{"formula": "Pb3Mn2Ge4O14", "sg": "P321", "xc": "DFT (r2SCAN)", "max. atomic spin moment m_s [Bohr magnetons]": 3.630}
{"formula": "spinel MnNi2O4", "xc": "DFT (r2SCAN)", "max. atomic spin moment m_s [Bohr magnetons]": 3.730}
{"formula": "tetragonal NiPt6Si", "sg": "P4/mmm, tetragonal", "xc": "DFT (PBE)", "remark": "doubtful", "max. atomic spin moment m_s [Bohr magnetons]": 0.524}
{"formula": "tetragonal Bi2CrIrO6", "sg": "P4mm, tetragonal", "case": "on the lattice of Bi2CrCoO6", "xc": "DFT (PBEsol)", "max. atomic spin moment m_s [Bohr magnetons]": 2.594}
{"formula": "manganite (HMnO2)", "case": "at 16 GPa", "xc": "DFT (r2SCAN)", "max. atomic spin moment m_s [Bohr magnetons]": 3.610}
{"formula": "orthorhombic V6O7F5", "sg": "Amm2, orthorhombic", "case": "Amm2 order with 43% unlike pairs", "xc": "hybrid DFT (HSE06)", "max. atomic spin moment m_s [Bohr magnetons]": 1.644}
{"formula": "monoclinic Mn2PdCu3O6", "sg": "C2, monoclinic", "xc": "PBE+U", "max. atomic spin moment m_s [Bohr magnetons]": 4.010}
{"formula": "monoclinic CdMnSSe", "sg": "Cm, monoclinic", "case": "+1.2% shear strain between [010] and [001]", "xc": "DFT (PBEsol)", "max. atomic spin moment m_s [Bohr magnetons]": 4.100, "strain energy [meV/atom]": 0.137, "τ_shear [GPa]": 0.150}
{"formula": "trigonal NaCaNiF6", "sg": "P-31c, trigonal", "xc": "PBE+U", "max. atomic spin moment m_s [Bohr magnetons]": 2.340}
{"formula": "MnPtTe2", "sg": "Pmma", "case": "+2% uniaxial strain along [100]", "xc": "hybrid DFT (HSE06)", "max. atomic spin moment m_s [Bohr magnetons]": 4.178}
{"formula": "KNaMnO3", "sg": "Cmcm", "xc": "PBE+U", "max. atomic spin moment m_s [Bohr magnetons]": 2.970}
{"formula": "hexagonal Cs6Ba3FeSb4", "sg": "P63/mmc, hexagonal", "xc": "DFT (PBE)", "max. atomic spin moment m_s [Bohr magnetons]": 2.840}
{"formula": "La2CoSnO6", "sg": "Fm-3m", "case": "at 10 GPa", "xc": "hybrid DFT (HSE06)", "max. atomic spin moment m_s [Bohr magnetons]": 0.819}
{"formula": "AgCrS2", "sg": "R3m", "measured": "ordered moment 2.66 μB (for Cr, at 1.5 K, by neutron diffraction, on a powder)", "xc": "DFT (PBEsol)", "max. atomic spin moment m_s [Bohr magnetons]": 2.789}
{"formula": "orthorhombic CaNiV2O7", "sg": "Pmmn, orthorhombic", "xc": "PBE+U", "max. atomic spin moment m_s [Bohr magnetons]": 1.800}
{"formula": "tetragonal SrTi2ZrO6", "sg": "P4/mmm, tetragonal", "case": "at 12 GPa", "xc": "DFT (PBE)", "remark": "doubtful", "max. atomic spin moment m_s [Bohr magnetons]": 0.000}
{"formula": "orthorhombic AuFeOTe", "sg": "Cmme, orthorhombic", "xc": "hybrid DFT (HSE06)", "max. atomic spin moment m_s [Bohr magnetons]": 3.455}
{"formula": "orthorhombic TiMnO4", "sg": "Cmmm, orthorhombic", "xc": "DFT (PBEsol)", "max. atomic spin moment m_s [Bohr magnetons]": 2.683}
{"formula": "monoclinic CdMnSeTe", "sg": "Cm, monoclinic", "case": "-1% biaxial strain in the (001) plane", "xc": "DFT (PBEsol)", "max. atomic spin moment m_s [Bohr magnetons]": 4.304, "strain energy [meV/atom]": 1.276, "average in-plane stress (σ_xx + σ_yy)/2 (tensile > 0) [GPa]": -0.678}
{"formula": "K2NaFeF6", "sg": "Fm-3m", "xc": "hybrid DFT (HSE06)", "max. atomic spin moment m_s [Bohr magnetons]": 4.344}
{"formula": "B2 HfCo", "xc": "DFT (LDA)", "max. atomic spin moment m_s [Bohr magnetons]": 0.000}
{"formula": "2H-BaMnO3", "sg": "P63/mmc, hexagonal", "measured": "ordered moment 1.31 μB (for Mn, 1.7 K, neutron powder diffraction)", "xc": "DFT (PBE)", "max. atomic spin moment m_s [Bohr magnetons]": 2.809}
{"formula": "CdCl2-type NiCl2", "case": "-4.5% biaxial strain in the (0001) plane, other dimensions held", "measured": "unstrained NiCl2 (CdCl2 type, R-3m): ordered moment 2.11 μB (for Ni)", "xc": "DFT (r2SCAN)", "max. atomic spin moment m_s [Bohr magnetons]": 1.535}
{"formula": "calcite-type FeBO3", "sg": "R-3c, rhombohedral", "measured": "ordered moment 4.7 μB (for Fe, at 77 K)", "xc": "DFT (r2SCAN)", "remark": "not the ground state", "max. atomic spin moment m_s [Bohr magnetons]": 4.028}